DFT results

DFT (PBEsol) predicts that Al<sub>2</sub>Ga<sub>4</sub>SbPAs<sub>4</sub> in Cm, monoclinic has an average volume per atom of 23 Å^3/atom. r²SCAN-L predicts that CuO (copper oxide) in P4<sub>2</sub>/mmc, tetragonal (under biaxial strain of +0.75% in the (110) plane) has an average volume per atom of 11 Å^3/atom. When unstrained CuO (C2/c) is measured, the volume is 9.85 Å³/atom (diffraction). MACE-MPA-0 (machine-learned potential) predicts that Mg<sub>2</sub>NaAlTe<sub>4</sub> (magnesium sodium aluminum telluride) in I-42m, tetragonal has an average volume per atom of 35 Å^3/atom. rMS-RPBEl predicts that FeH<sub>3</sub> (iron hydride) in Pm-3m, cubic has an average volume per atom of 4 Å^3/atom.